Within M08-HX, Sr8Zn6SF27 (space group P-6) (remark: doubtful) is found to have a calculated largest eigenvalue gap in the neighborhood of the Fermi level of 5.738 eV.
Y8CP3S4 (space group R-3m) was studied in DFT (r2SCAN), where its unit-cell parameter a equals 7.835 Å and its c-axis lattice parameter equals 19.30 Å.
Sr2SbSnAs (space group P-1) was studied in hybrid DFT (HSE06), where its calculated largest eigenvalue gap in the neighborhood of the Fermi level equals 0.654 eV and its calculated HOMO-LUMO gap equals 0.654 eV.
Within DFT (r2SCAN), the neutral H interstitial (H_i) in HfIr6Ga5 (space group Immm) (24-atom cell) is found to have a largest displacement of a host atom of 0.113 Å.
Within hybrid DFT (HSE06), Ni replacing Zn (Ni_Zn) in CaZn2Ga3 (space group P6/mmm) (1 in 12) is found to have a DOS near EF (about ±0.4 eV) of 0.283 states/eV per atom.
Within r2SCAN+rVV10, a sheet of Ca2CdI6 (space group P-31m) (2 layers) is found to have an energy of cleavage of 0.18 J/m².
Within rMS-RPBEl, a neutral In vacancy (site 2 of 2) in ScInAlN3 (space group P2/m) (48-atom cell, from the pure elements) (remark: doubtful: it includes the strain energy of another functional's geometry) is found to have an energy of formation of 4.05 eV.
YAgSe2 (space group P2/m) was studied in PET-OMat-S (machine-learned potential), where its K0 equals 48 GPa.
Within hybrid DFT (HSE06), a neutral vacancy on the Cu sublattice (V_Cu) in CuIn2 (space group I4_1/acd) (24-atom cell) is found to have a DOS near EF (about ±0.4 eV) of 0.284 states/eV per atom.
Ti5IrGa2 (space group I4/mmm) was studied in DFT (r2SCAN), where its unit-cell parameter a equals 4.539 Å, its c-axis lattice parameter equals 12.02 Å, its mass density equals 7.660 g cm⁻³, its avg. NN distance rNN equals 2.703 Å and its min. internuclear distance equals 2.699 Å.
Within DFT (r2SCAN), BaAg (space group Pnma) is found to have a cell volume per atom of 36.1 A^3/atom. Measurements on BaAg (Pnma) find a volume of 35.86 Å³/atom (diffraction).
HfZrTi2As2(100) (space group I4mm) (5.6 Å film) was studied in PET-OMAD-S (machine-learned potential), where its surface energy per unit area equals 1.92 J/m².
Within HISS+SOC, BaInAlTe4(100) (space group P4/nbm) (12.8 Å film) is found to have an ionization energy of 5.99 eV.
Within DFT-LDA, neutral antisite Au on the K sublattice (Au_K) in RbKAuSb (space group P2_1/m) (32-atom cell, from the pure elements) (remark: doubtful: it includes the strain energy of another functional's geometry) is found to have an energy of formation of 1.05 eV.
Within DSH, spinel ZnGa2O4 (space group Fd-3m) is found to have a calculated largest eigenvalue gap in the neighborhood of the Fermi level of 5.527 eV and a calculated HOMO-LUMO gap of 5.527 eV.
Sb replacing As (Sb_As) in LiRaAgAs2 (space group I-4m2) (1 in 10) was studied in SOGGA11, where its substitutional energy equals 0.19 eV.
Within HSE12s, BiIn3Sb2Te9 (space group Cm) is found to have a calculated min. direct gap of 0.579 eV.
Within r2SCAN+D3(BJ)-ATM, Mo replacing Si (Mo_Si) in monoclinic Cu2SiS3 (space group Cc) (1 in 6) is found to have a substitutional energy of 0.80 eV.
Mg2Cd3STe4 (space group Imm2) was studied in GW (G₀W₀@PBEsol), where its calculated VBM–CBM gap equals 1.68 eV.
Nb replacing Pt (Nb_Pt) (site 1 of 2) in SnPt3Se8 (space group P-3m1) (1 in 9) was studied in MS-PBEl (remark: doubtful: it includes the strain energy of another functional's geometry), where its substitutional energy equals -0.34 eV.
Within DFT-LDA, Si replacing Al (Si_Al) in GaAl2BP4 (space group Amm2) (1 in 8) is found to have a calculated largest eigenvalue gap in the neighborhood of the Fermi level of 0.825 eV and a calculated HOMO-LUMO gap of 0.000 eV.
Within DFT (PBEsol), PdCu7 (space group Fm-3m) is found to have a DOS near EF (about ±0.4 eV) of 0.278 states/eV per atom.
Al replacing Ge (Al_Ge) in a sheet of GeS (1 in 16) was studied in DFT (r2SCAN) (remark: doubtful), where its CBM depth below vacuum equals 4.06 eV.
CaZnSbH (space group R-3m) was studied in DFT (PBEsol), where its K0 equals 48 GPa.
Within DFT (PBEsol), Sc2Au2Zn3 (space group C2/m) is found to have a DOS near EF (about ±0.2 eV) of 0.522 states/eV per atom, a Voigt–Reuss–Hill shear modulus of 43.82 GPa, a polycrystalline Young's modulus (Hill) of 116.0 GPa, a Hill-averaged Poisson ratio of 0.324, an isotropic aggregate VP of 4.235 km/s and a transverse wave speed cT in a polycrystalline solid of 2.160 km/s.
Within TPSS, KRb2Tl3I6 (space group C2/m) is found to have an average electron effective mass of 0.46 m_e.
ScHfAu4(010) (space group C2/m) (5.3 Å film) was studied in optB88-vdW, where its electron work function equals 4.41 eV.
Sr replacing Hf (Sr_Hf) (13-fold site) in Hf5Te4 (space group I4/m) (1 in 15) was studied in hybrid DFT (HSE06), where its DOS near EF (about ±0.4 eV) equals 0.454 states/eV per atom.
Bi replacing Sn (Bi_Sn) (site 1 of 2) in PbSn3Te4 (space group Cmmm) (1 in 12) was studied in hybrid DFT (HSE06), where its calculated HOMO-LUMO gap equals 0.000 eV.
Within MACE-MPA-0 (machine-learned potential), Mg5Au4Ge(110) (space group P4/mmm) (9.2 Å film) is found to have a surface energy per unit area of 0.68 J/m².
Within hybrid DFT (HSE06), MgCu2SiS3Se (space group Cm) is found to have a unit-cell parameter a of 5.480 Å, a lattice constant b of 5.479 Å and a c-axis lattice parameter of 6.493 Å.
Cr substituting for V in A15 V3Si (space group Pm-3n) (4.17% Cr) was studied in mBEEF (remark: doubtful: the cells may differ in a second way, such as a distortion that only some of them made, so their differences needn't come from the stated change), where its DOS near EF (about ±0.4 eV) equals 1.164 states/eV per atom.